DFT results

MgCoO2 [Pmn21] by r²SCAN+rVV10 (remark: not the ground state) → mean electron mass 0.32 m_e
CaCuH3 [Pm-3m] by SevenNet-l3i5 (machine-learned potential) → lowest optical phonon at the zone centre (negative if imaginary) -121.5 cm⁻¹
YScN2 [I41/amd] by PET-OMat-S+D3(BJ) (machine-learned potential) → elastic constant C44 132.5 GPa, Poisson's ratio (Hill average) 0.194, longitudinal speed of sound in a polycrystal 8.248 km/s, transverse speed of sound in a polycrystal 5.081 km/s, elastic Debye temperature 712.5 K
Mg2Zn3O5 [Cm], biaxial ε_∥ = -1.5%, (001) plane by AM05 → mean electron mass 0.25 m_e
TiTa2Si6 [C222], under uniaxial strain of -3% in the [010] direction by DFT-r2SCAN → density of states within about 0.2 eV of the Fermi level 0.216 states/eV per atom, energy relative to the unstrained cell 15.97 meV/atom, uniaxial stress, positive in tension -12.33 GPa
Y3NiAlS7 [P63], alternating spin-up and spin-down (0001) planes by DFT (LDA) → net moment 0.00 μB/atom
InSc3Al2N6 [P3m1] by SCAN → mean electron mass 0.36 m_e
TaMoSe2Te2 [P3m1] by rev-vdW-DF2 → lattice constant a 3.489 Å, lattice constant c 13.51 Å, density 8.043 g/cm³, mean distance to the nearest neighbour 2.642 Å, shortest distance from Te to its first shell of neighbours 2.735 Å, longest distance from Te to its first shell of neighbours 2.794 Å
tin carbide [P3m1] by SevenNet-l3i5 (machine-learned potential) → volume 16.4 Å³/atom
STO [P4mm] by DFT-PBEsol → volume 11.8 Å³/atom; vs observed: SrTiO3 (Pm-3m): volume = 11.91 Å³/atom (diffraction)
TaNb2Ru9 [Cmmm], -0.8% biaxial strain in the (100) plane by DFT-r2SCAN → density of states within about 0.4 eV of the Fermi level 1.064 states/eV per atom, energy relative to the unstrained cell 3.608 meV/atom, mean in-plane stress, positive in tension -4.647 GPa
chalcopyrite copper aluminum telluride, under uniaxial strain of +1.2% in the [110] direction by DFT-PBE → calculated smallest direct gap 0.982 eV; vs observed: unstrained CuAlTe2 (I-42d): band gap = 2.06 eV
sinoite (disilicon dinitride oxide), under uniaxial strain of +2.4% in the [100] direction by DFT-PBE → hole mass (harmonic mean over directions) 1.964 m_e
Gd2HgSi3 [P6/mmm] by PBE+U → largest spin moment on one atom 6.940 μB
Pd3Ni3GeSi2 [Pm], under uniaxial strain of -1.5% in the [100] direction by PET-OMat-S (machine-learned potential) → energy relative to the unstrained cell 1.091 meV/atom, uniaxial stress, positive in tension -1.807 GPa
Li3EuPt3Ni5 [R3m] by PBE+U → lattice constant a 5.164 Å, lattice constant c 23.93 Å
M'-LuTaO4 [P2/c] by HSE06@PBE → calculated smallest direct gap 6.337 eV
alpha-ThSi2-type lanthanum disilicide, sheared by +6.75% between the [110] and [001] axes by DFT-r2SCAN → density of states within about 0.2 eV of the Fermi level 0.430 states/eV per atom, energy relative to the unstrained cell 14.23 meV/atom, shear stress 3.078 GPa
rock-salt lanthanum nitride [Fm-3m] by DFT-PBE → density 6.796 g/cm³, mean distance to the nearest neighbour 2.653 Å, lattice constant a 5.307 Å, mean distance from the N site to its 6 nearest neighbours 2.653 Å; vs observed: density = 6.9 g/cm³ (X-ray density), a = 5.3 Å (NaCl type)
CuSeS [Pca21], biaxial ε_∥ = +3%, (001) plane by DFT-PBE → lattice constant a 6.186 Å, lattice constant b 6.198 Å, lattice constant c 5.829 Å, density 5.189 g/cm³, mean distance to the nearest neighbour 2.275 Å, shortest distance from Se to its first shell of neighbours 2.217 Å
ErEuPd8B2 [P6/mmm] by PBE+U → volume 16.4 Å³/atom
Ti3CN2 [P-3m1] by MACE-MPA-0 (machine-learned potential) → bulk modulus 274 GPa
spinel Y2CdS4 [Fd-3m], +3% biaxial strain in the (001) plane by PET-OMat-S (machine-learned potential) → volume 26.3 Å³/atom
In5Al3P4As4 [Cm] by DFT-r2SCAN → energy of formation -0.47 eV/atom